DFT results

CsRbMg2Bi2 in P4mm; HSE06; calculated widest band gap in the vicinity of the Fermi level: 0.903 eV; calculated energy gap between occupied and unoccupied states: 0.903 eV
Ba₃NiN₂O in P4/mmm, substitutional Cl impurity at the O site, 1 out of 4; HSE06 (remark: doubtful: the moment doesn't fit the electron count, so bands are partly filled on this k-mesh); calculated widest band gap in the vicinity of the Fermi level: 1.238 eV; calculated energy gap between occupied and unoccupied states: 0.000 eV; total spin magnetic moment of the cell: 8 μB; maximum spin magnetic moment on a single atom: 1.250 μB
Mg2BrI3 in Pm, neutral I vacancy (site 1 of 3), 24-atom cell; optB88-vdW; calculated widest band gap in the vicinity of the Fermi level: 1.860 eV; calculated energy gap between occupied and unoccupied states: 0.619 eV
Se₂S in P2₁; GW (G₀W₀@r2SCAN); calculated widest band gap in the vicinity of the Fermi level: 2.513 eV; calculated energy gap between occupied and unoccupied states: 2.513 eV
yttrium copper selenide YCuSe₂ in P2₁/c, neutral Li interstitial, 32-atom simulation cell; HSE06; calculated widest band gap in the vicinity of the Fermi level: 1.615 eV; calculated energy gap between occupied and unoccupied states: 0.000 eV
ordered W₀.₅Mo₀.₅S₀.₂₅Te₁.₇₅ in P1, substitutional Bi impurity at the Te site (site 6 of 7), 1 out of 14; optB88-vdW (remark: doubtful: the moment doesn't fit the electron count, so bands are partly filled on this k-mesh); calculated widest band gap in the vicinity of the Fermi level: 0.410 eV; calculated energy gap between occupied and unoccupied states: 0.000 eV
β-gallium selenide, substitutional B impurity at the Ga site, 1 out of 16; HSE06+D3(BJ); calculated widest band gap in the vicinity of the Fermi level: 1.659 eV; calculated energy gap between occupied and unoccupied states: 1.659 eV [measured: undoped GaSe (P63/mmc): band gap 2.0 eV]
barium osmium indium oxide Ba₂OsInO₆ in Fm3̄m, substitutional Rb impurity at the Ba site, 1 out of 6; HSE06 (remark: not the ground state); calculated widest band gap in the vicinity of the Fermi level: 1.567 eV; calculated energy gap between occupied and unoccupied states: 0.000 eV; total spin magnetic moment of the cell: 8 μB; maximum spin magnetic moment on a single atom: 1.579 μB